Simulation summary

- Pt6SnSb (P4mm): r²SCAN formation energy -0.3 eV/atom
- trigonal Zr₄In₂GaN₂ (P3m1, no. 156): r²SCAN formation energy -1.1 eV/atom
- FeB-type YPt: r²SCAN formation energy -1.4 eV/atom; vs expt.: formation enthalpy = -208 kJ/mol, or -1.078 eV/atom (powder, direct synthesis calorimetry at 1473 K)
- monoclinic MnPO₄ (C2/c, no. 15): r2SCAN+U formation energy -2.3 eV/atom
- tetragonal Cs₂Cd₂AsBr₃ (P4̄m2, no. 115): r2SCAN+rVV10 formation energy -1.3 eV/atom
- hexagonal Ni₆Ge₂B (P6̄2m, no. 189): r²SCAN formation energy -0.3 eV/atom
- orthorhombic CeNiGa (Pnma, no. 62): r²SCAN formation energy -0.6 eV/atom
- BiCu16Hg8Si7Te31I (Cm): HSEsol formation energy -0.2 eV/atom
- Cu2ReO5 (P-1): r²SCAN formation energy -1.2 eV/atom
- YRhGe2 (Cmcm): r²SCAN formation energy -0.8 eV/atom
- Sn3V4O16 (C2/m): r²SCAN formation energy -2.1 eV/atom
- orthorhombic Ti₄GaC₂ (Pmma, no. 51): r²SCAN formation energy -0.6 eV/atom
- orthorhombic Mg₅Ag₉ (Pmma, no. 51): r²SCAN formation energy -0.2 eV/atom
- monoclinic Cu₂CdSiSe₂S₂ (C2, no. 5): r²SCAN formation energy -0.6 eV/atom
- triclinic Ca₇Mn₈BTe₈O₄₈ (P1, no. 1): r2SCAN+U formation energy -2.0 eV/atom
- trigonal W₂As₃S₄ (P312, no. 149): vdW-DF-cx formation energy -0.6 eV/atom
- Mo3Ir3Si (P63/m): r2SCAN+rVV10 formation energy -0.2 eV/atom
- tetragonal Tb₅Ag₂Sb (I4/mcm, no. 140): r2SCAN+rVV10 formation energy -0.5 eV/atom
- rhombohedral CsZr₃CoP₂S₂ (R3̄m, no. 166): PBEsol formation energy -1.4 eV/atom
- cubic Mn₆Zn₂BN (Fm3̄m, no. 225): r²SCAN formation energy -0.2 eV/atom
- hexagonal Hf₉W₄Se (P6₃/mmc, no. 194): r²SCAN formation energy -0.3 eV/atom
- rhombohedral MoSi₆₂N (R3m, no. 160): r²SCAN formation energy 0.0 eV/atom
- tetragonal Cs₂Zr₉Ru₁₂Al₅As₂ (P4̄m2, no. 115): r²SCAN formation energy -0.7 eV/atom
- hexagonal Zr₂Sn (P6̄2m, no. 189): r²SCAN formation energy -0.5 eV/atom